Simulation summary

| compound | space group | case | method | average volume per atom [A^3/atom] | observed |
|---|---|---|---|---|---|
| Rb2NaMgF6 | Fm-3m | - | vdW-DF-cx | 16 | - |
| orthorhombic ordered RuCuZn1.5Cd0.5 | Fmmm | (001) biaxial strain, ε = +1% | SevenNet-0 (machine-learned potential) | 14 | - |
| cubic Na2PbZnF6 | Fm-3m | - | DFT (PBEsol) | 17 | - |
| tetragonal Cu2HgPbS4 | I-42m | - | mBEEF | 22 | - |
| orthorhombic NbRuMo4 | Cmm2 | - | DFT (PBEsol) | 15 | - |
| hexagonal TiV4AlC2 | P-6m2 | - | r2SCAN meta-GGA | 12 | - |
| monoclinic TaW2Ti | Pm | - | DFT (PBEsol) | 16 | - |
| Cd5SSe4 | R3m | - | Stillinger-Weber (force field) | 27 | - |
| MgLu2TiO6 | R-3 | - | r2SCAN meta-GGA | 11 | - |
| tetragonal GeS2 | P42/nmc | - | r2SCAN+D3(BJ) | 22 | GeS2 (I-42d): volume 22.88 Å³/atom (diffraction) |
| Zr3Ti2Cu | P4/mmm | - | MACE-MPA-0 (machine-learned potential) | 19 | - |
| tetragonal Fr2AsCl5 | I4mm | (001) biaxial strain, ε = +1.5% | DFT (PBEsol) | 36 | - |